Simulation summary

crystal, symmetry, system, functional, remark, result, experimental value
Li5Sr2Al5, P-6m2, spin-orbit: if heavy, isotropic Eliashberg theory in r²SCAN, -, superconducting critical temperature T_c from the isotropic Eliashberg equations 0.0 K, -
tetragonal perovskite strontium hafnate, -, -, HSE, -, theoretical E_g 5.7 eV, "SrHfO3 (cubic perovskite, Pm-3m): band gap 6.1 eV"
titanium dioxide-II, -, "gap: HSE06, wavelength: 589, thickness: 500", r²SCAN with independent particles and HSE06's gap, -, difference in optical absorption threshold between polarizations 0.13 eV; linear absorption coefficient at a wavelength of 589 nm 0.00 per μm; theoretical maximum solar cell efficiency for a film 500 nm thick 0.0 %; IPA optical dielectric constant 5.80; V_d 19.5, "TiO2 (rutile, P42/mnm): electronic permittivity 7.33 (low temperature)"
BaTm₂NiO₅, Immm, -, "r²SCAN+U, at 300 K with vibrations", -, r2SCAN+U volume at 300 K including vibrational effects 13.39 Å3/atom, volume 13.41 Å³/atom (diffraction)
Y2Mo4O15, P21/c, -, r²SCAN, -, electronic contribution to the dielectric constant from r2SCAN 3.41, -
ZnTaO₃, P1̄, -, r²SCAN+rVV10, -, magnetization M 0.0 μB/atom, -
half-Heusler zirconium nickel tin, F4̄3m, -, Boltzmann equation in r²SCAN+rVV10, -, "off-diagonal share of the lattice thermal conductivity at 300 K from r2SCAN Boltzmann transport 0.68 %; max-to-min anisotropy ratio of the phonon thermal conductivity at 300 K from r²SCAN BTE calculations 1.00; lattice thermal conductivity along the least conductive direction at 300 K (BTE, r2SCAN) 18.45 W/(m·K); mean relative spectral width of the phonon modes at 300 K from Boltzmann transport theory at the r²SCAN level 0.51 %; average κ_lat (r2SCAN+vdW, 300 K) 18.4 W/(m·K)", "thermal conductivity 11.14 W/(m K) (half-Heusler, 298 K)"
Mg₂GaSbN₄, Pmn2₁, -, r²SCAN, -, "κ_lat along the a axis at 300 K from the phonon Boltzmann equation in r2SCAN 76.82 W/(m·K); lattice thermal cond. κ_latt ∥ b (T = 300 K, r2SCAN, Boltzmann eq.) 48.17 W/(m·K); κ_L along c at 300 K (r2SCAN-BTE) 63.21 W/(m·K); thermal-conductivity-weighted median phonon mean free path at 300 K from r2SCAN BTE calculations 337.1 nm; r2SCAN-BTE orientationally averaged lattice thermal conductivity at 300 K in the isotopically pure limit 65.87 W/(m·K); Γ_4ph/Γ_total of heat-carrying phonons at 300 K (r2SCAN, BTE) 2.6 %", -
Ag₂ZnGa, Fm3̄m, -, r²SCAN, -, mass density 9.04 g/cm3; energy above the convex hull of competing phases 74 meV/atom; DOS at the Fermi level 0.19 per eV per atom, -
ordered TiSn₀.₅Si₁.₅, Pmmn, -, "the bands' velocities (r²SCAN, with PBEsol's spin-orbit correction)", -, "plasma frequency (r2SCAN, with any SOC correction) 2.52 eV", -
Cu2TiTe3, C2/m, "wavelength: 2500, thickness: 10", r²SCAN+rVV10, "only rough, in a semimetal", "ω_p,mid/ω_p,max (principal values) 0.40", -
Mg₂SnGeN₄, Pc, temperature: 300, Boltzmann equation in r²SCAN, -, "average lattice thermal conductivity at 300 K from the Boltzmann transport equation with r2SCAN 45.00 W/(m·K); lattice thermal conductivity along the least conductive direction at 300 K (BTE, r2SCAN) 41.78 W/(m·K); max-to-min anisotropy ratio of the phonon thermal conductivity at 300 K from r²SCAN BTE calculations 1.15; mean relative spectral width of the phonon modes at 300 K from Boltzmann transport theory at the r²SCAN level 0.42 %; off-diagonal share of the lattice thermal conductivity at 300 K from r2SCAN Boltzmann transport 0.28 %", -
Ba₂TaNb₄O₉, P4/mmm, (100) face, r²SCAN, -, surface formation energy 1.3 J m⁻², -
La2Pt8As, Amm2, -, r²SCAN, -, mass density 15.17 g/cm3; energy above the convex hull of competing phases -32 meV/atom; cohesive energy (E_coh) 6.04 eV per atom; DOS at the Fermi level 0.41 per eV per atom, -
MnNi₅, Cmmm, (010) face, r²SCAN, -, work function 4.6 eV, -
Li₃MgGa₂, P6₃/mmc, -, r²SCAN, -, theoretical E_g 0.0 eV, -
zinc blende mercury telluride, -, -, r²SCAN, -, bulk modulus 40 GPa, bulk modulus 43 GPa (zincblende)
Sr₃TiO₅, I4/mcm, -, r²SCAN with independent particles and HSE06's gap, -, V_d 37.5, -
ordered Cd₀.₈Zn₀.₂S, R3m, -, "Boltzmann transport at a constant relaxation time (r²SCAN's bands fitted to HSE06's, with spin-orbit coupling)", -, "(S²σ)_max for electron doping (CRTA, τ = 10 fs, T = 600 K) 4.6 μW/(cm K²); n-type PF_max (best axis, 600 K, τ = 10 fs) 4.8 μW/(cm K²); (S²σ)_max for hole doping (CRTA, τ = 10 fs, T = 600 K) 27.5 μW/(cm K²); best-axis power factor S²σ at optimal hole doping at 600 K for a relaxation time of 10 fs 32.5 μW/(cm K²); hole conductivity effective mass at p = 10²¹ cm⁻³ and 600 K 1.42 m_0; thermopower at 600 K for hole doping of 10²¹ cm⁻³ within the constant scattering time approximation 117.6 uV/K", -
Hg2ReO5, P-1, -, r²SCAN+rVV10, -, enthalpy of formation -1.2 eV per atom, -
rock salt strontium oxide, Fm3̄m, -, "PBEsol, on the structure from r²SCANh, of the electrons alone, at long wavelengths", -, refractive index calculated with the PBEsol functional 1.965; PBEsol-calculated refractive-index anisotropy Δn 0.000, "refractive index 1.87 (at 589.3 nm, 293 K)"
CsCrV₂O₇, P2/c, -, r²SCAN+U, -, shear modulus G 42 GPa; Young's modulus (Y) 104 GPa, -
Zr5Ga2C3, R-3m, element: Ga, "r²SCAN, harmonic", -, "r2SCAN-calculated lowest optical vibrational frequency at Γ (minus sign for imaginary modes) 62 cm^-1; ω_max(Γ) (r2SCAN, no LO-TO splitting) 594 cm^-1; lowest cell-doubling phonon frequency (r2SCAN, negative if imaginary) 22 cm^-1; r2SCAN imaginary soft-mode frequency (most negative value, 0 if none) 0 cm^-1; maximum phonon frequency (r2SCAN) 626 cm^-1; r²SCAN mean phonon frequency 286 cm^-1", -
Ba₃Mo₂O₉, R3̄c, -, r²SCAN's bands fitted to HSE06's (with spin-orbit coupling), -, HSE06+SOC band gap of the bands used 4.21 eV, -
Cu2GaAlS4, I-4, temperature: 300, "Boltzmann equation in PET-MAD, on a structure that the potential relaxed and DFT didn't", -, "average phonon thermal conductivity at 300 K from Boltzmann transport with an ML potential 5.47 W/(m·K); largest principal value of the lattice thermal conductivity tensor at 300 K (machine learning interatomic potential, phonon BTE) 5.49 W/(m·K); Boltzmann-transport lattice thermal conductivity κ_l along the poorest-conducting direction at 300 K from a machine-learned force field 5.46 W/(m·K); lattice thermal conductivity anisotropy ratio κ_max/κ_min at 300 K (BTE, machine-learned potential) 1.01; isotopically pure mean κ_L at 300 K (MLIP, BTE) 5.49 W/(m·K); average phonon linewidth-to-frequency ratio at 300 K from the Boltzmann transport equation with a machine-learned interatomic potential 3.56 %", -
α-BaCaAlF₇, -, -, Boltzmann equation in r²SCAN, -, "off-diagonal share of the lattice thermal conductivity at 300 K from r2SCAN Boltzmann transport 27.00 %; max-to-min anisotropy ratio of the phonon thermal conductivity at 300 K from r²SCAN BTE calculations 1.20; lattice thermal conductivity along the least conductive direction at 300 K (BTE, r2SCAN) 1.36 W/(m·K); mean fractional phonon linewidth ⟨Γ/ω⟩ at T = 300 K from r²SCAN 3.6 %; orientationally averaged κ_lat at 300 K from r2SCAN 1.5 W/(m·K)", -
Ba₃Au₄Sn₄, Immm, -, "the Boltzmann equation for a metal (on r²SCAN's electron-phonon coupling, with PBEsol's spin-orbit correction)", -, "electron mean free path λ at 300 K (r2SCAN, with any SOC correction) 3.4 nm; intrinsic (phonon-limited) resistivity ρ_e-ph at T = 300 K (r²SCAN plus SOC correction, if any) 83.93 μΩ cm; r2SCAN square-wire resistivity ρ (w = 8 nm, T = 300 K, any SOC correction included) 65.9 μΩ cm; r2SCAN Drude scattering time τ of electrons at 300 K, including any SOC correction 5.7 fs; ratio of the largest to the smallest principal resistivity 5.25; minimum eigenvalue of the electron-phonon resistivity tensor ρ_e-ph at 300 K 51.36 μΩ cm", -
Cu₂ZrTe₃, C2/m, (201̄) face, r²SCAN+rVV10, -, surface formation energy 0.3 J m⁻², -
Mn₂CoPb₃, Cmmm, -, r²SCAN, -, highest magnetic moment on any atom 3.91 Bohr magnetons; magnetic polarization J 0.82 T; energetic preference for ferromagnetism over the lowest-lying alternative ordering 43 meV per magnetic atom, -
SrPtSb₂, Cmcm, -, r²SCAN+rVV10, -, shear modulus G 24 GPa; Young's modulus (Y) 64 GPa, -
Sc₃As₂S, Immm, (010) face, r²SCAN, -, work function 3.4 eV, -
Sr₂Ge₃, Cmcm, (101) face, r²SCAN, -, work function 3.2 eV, -